Compound  Space group  System  Theory  Remark  Result  experimental value
LaLuNb2O8  C2  -  DFT-PBE  doubtful: it includes the strain energy of another functional's geometry  heat of formation -3.2 eV atom⁻¹  -
cobalt(II,III) oxide  Fd-3m  +0.75% axial strain in the [001] direction  PET-MAD-S 1.6 (machine-learned potential)  -  average volume per atom 9 Å³ per atom  unstrained Co3O4 (Fd-3m): volume = 9.43 Å³/atom (296 K, diffraction)
TiNbPb2O6  P4mm  -  MACE-MPA-0 (machine-learned potential)  -  G_H 26.51 GPa; VRH Young's modulus 68.97 GPa; elastic modulus C11 178.0 GPa; elastic modulus C12 70.21 GPa; elastic modulus C13 45.81 GPa; elastic modulus C33 36.86 GPa  -
Pt2NaS3  R-3m  -  PET-OMAD-S (machine-learned potential)  -  G_H 16.66 GPa; VRH Young's modulus 43.33 GPa; elastic modulus C11 92.85 GPa; elastic modulus C12 33.35 GPa; elastic modulus C13 19.60 GPa; elastic modulus C33 36.41 GPa  -
ordered Bi2S1.5Te1.5  -  free-standing 2D crystal  DFT-PBEsol  doubtful  E_vac − E_VBM 5.4 eV  -
SnSe2O6  Pa-3  -  DFT-PBE  -  lattice parameter a 8.364 Å; ρ_calc 4.230 g/cm3; average nearest-neighbor distance 1.773 Å  a = 8.172 Å (single crystal, single-crystal X-ray diffraction), density = 4.534 g/cm³ (α, cubic, single crystal, calculated from X-ray cell)
FePtPdNi  Pmm2  -  DFT-PBE  -  maximum first-shell Ni–neighbour separation r_max 2.706 Å  -
ZnPtSi  F-43m  -  optB88-vdW  -  electronic DOS in a window of about ±0.2 eV centered on the Fermi energy 0.392 states/eV per atom; avg. Fermi velocity v_F 10.05 10⁵ m/s  -
C-type lutetium pyrosilicate  -  -  optB88-vdW  -  electron effective mass 0.48 m0  -
Zn8Co2ZrBa  P-6m2  ferromagnetic configuration  DFT-PBE  -  magnetization M 0.2 Bohr magnetons per atom  -
PtFe2  P-3m1  -  DFT (r2SCAN)  -  magnetization M 2.1 Bohr magnetons per atom  -
Sn2ZrCa3O9  Cmmm  same cell size and shape as Pb3ZrSn2O9  r²SCAN+rVV10  -  electron effective mass 0.31 m0  -